{"compound": "orthorhombic SnPbZrRuO6", "space_group": "Imm2, no. 44", "method": "GGA-PBEsol", "DOS near E_F (about ±0.2 eV) [states/eV per atom]": 0.313, "spin polarization near E_F [%]": -70.54, "maximum local spin moment [μB]": 1.334}
{"compound": "WSSe", "system": "sheet", "method": "PBE0@PBE", "remark": "doubtful", "E_vac − E_VBM [eV]": 5.62}
{"compound": "cubic ordered Ba0.5Sr0.5HfO3", "space_group": "Fm-3m, no. 225", "method": "HSE06@PBE", "calculated energy gap [eV]": 5.44}
{"compound": "monoclinic MnFe3Co4", "space_group": "Cm, no. 8", "system": "+1.6% biaxial strain in the (001) plane", "method": "GGA-PBEsol", "magnetization M [μB/atom]": 2.14}
{"compound": "cubic perovskite PbSnO3", "space_group": "Pm-3m, no. 221", "method": "GGA-PBE", "average electron effective mass [m_e]": 0.19}
{"compound": "rhombohedral Sb", "system": "started as R-3m", "expt.": "bulk modulus 38.3 GPa (298 K, isothermal)", "method": "PBE+D3(BJ)", "bulk modulus [GPa]": 45}
{"compound": "rhombohedral Co3PtSi4", "space_group": "R3, no. 146", "method": "GGA-PBE", "formation energy per atom [eV atom⁻¹]": -0.51}
{"compound": "Li4NH", "space_group": "I41/a", "system": "-1% biaxial strain in the (100) plane", "method": "GGA-PBEsol", "static ε_r": 11.3}
{"compound": "HfNb2TiSi8", "space_group": "Amm2", "method": "PW91", "DOS near E_F (about ±0.4 eV) [states/eV per atom]": 0.427}
{"compound": "2H delafossite CuAlO2", "expt.": "a = 2.863, c = 11.314 Å (delafossite, 2H); CuAlO2 (rhombohedral, R-3m): density 5.104 g/cm³ (X-ray)", "method": "GGA-PBEsol", "length of lattice vector a [Å]": 2.851, "lattice parameter c [Å]": 11.29, "crystal density [g cm⁻³]": 5.124, "mean nearest-neighbour distance [Å]": 1.869, "shortest center-to-vertex distance in the Al coordination polyhedron [Å]": 1.908, "maximum first-shell bond length around aluminum [Å]": 1.908}
{"compound": "cubic Sr2HfSiO6", "space_group": "Fm-3m, no. 225", "method": "GGA-PBEsol", "remark": "without LO-TO splitting", "highest optical phonon frequency at Γ [cm^-1]": 851}
{"compound": "tetragonal Tl2LiBiCl6", "space_group": "P4/mmm, no. 123", "method": "GGA-PBE", "remark": "without LO-TO splitting", "highest optical phonon frequency at Γ [cm^-1]": 248}
{"compound": "trigonal MoSTe", "space_group": "P-3m1, no. 164", "method": "PBE+D3(BJ)", "formation energy per atom [eV atom⁻¹]": -0.57}
{"compound": "RuNiGe2", "space_group": "P4/mmm", "method": "GGA-PBE", "frequency of the lowest Γ-point optical mode (negative values denote imaginary frequencies) [cm^-1]": 93.96}
{"compound": "trigonal GeSi5C6", "space_group": "P3m1, no. 156", "system": "on the lattice of SnSi5C6", "method": "GFN1-xTB (tight binding)", "directionally averaged hole effective mass (harmonic mean) [m_e]": 0.722}
{"compound": "monoclinic ordered Ta0.5Nb0.5VO5", "space_group": "Pm, no. 6", "system": "at 5 GPa", "method": "r²SCAN", "directionally averaged hole effective mass (harmonic mean) [m_e]": 2.467}
{"compound": "trigonal Tl2MnCoBr6", "space_group": "P-3m1, no. 164", "method": "GGA-PBE", "magnetization M [μB/atom]": 0.78}
{"compound": "face-centered cubic Ag", "expt.": "C44 45.4 GPa (fcc, single crystal, 298 K, adiabatic), Poisson's ratio 0.36 (polycrystalline average), longitudinal speed of sound 3.65 km/s (isotropic), transverse speed of sound 1.61 km/s (isotropic), Debye temperature 215 K (fcc, 298 K)", "method": "GGA-PBE", "second-order elastic constant C44 [GPa]": 41.51, "Voigt-Reuss-Hill Poisson ratio ν_VRH": 0.362, "isotropic aggregate V_P [km/s]": 3.560, "polycrystalline transverse sound velocity [km/s]": 1.654, "Debye temperature from elastic constants [K]": 212.3}
{"compound": "rhombohedral RbCd4As3", "space_group": "R-3m, no. 166", "system": "+2% biaxial strain in the (0001) plane", "expt.": "unstrained RbCd4As3 (R-3m): volume 26.70 Å³/atom (200 K, diffraction)", "method": "LDA", "average volume per atom [Å³/atom]": 25.9}
{"compound": "WC-type CrC", "space_group": "P-6m2", "method": "GGA-PBE", "DOS near E_F (about ±0.2 eV) [states/eV per atom]": 0.325, "average electron speed at the Fermi level [10⁵ m/s]": 3.614}
{"compound": "orthorhombic Nb2O5", "space_group": "Cmmm, no. 65", "expt.": "Nb2O5 (phase not stated): density 4.47 g/cm³", "method": "GGA-PBEsol", "length of lattice vector a [Å]": 3.830, "unit-cell edge length b [Å]": 13.03, "lattice parameter c [Å]": 3.855, "crystal density [g cm⁻³]": 4.587, "mean nearest-neighbour distance [Å]": 1.931, "shortest center-to-vertex distance in the O coordination polyhedron [Å]": 1.899}
{"compound": "B1 NaBr", "expt.": "volume 26.65 Å³/atom (305 K, diffraction)", "method": "r2SCAN+rVV10", "average volume per atom [Å³/atom]": 25.2}
{"compound": "InAl7N8", "space_group": "Cmmm", "method": "GGA-PBEsol", "calculated energy gap [eV]": 3.66}
{"compound": "cubic PtNiSi", "space_group": "F-43m, no. 216", "system": "at 15 GPa", "method": "AM05", "average volume per atom [Å³/atom]": 13.3}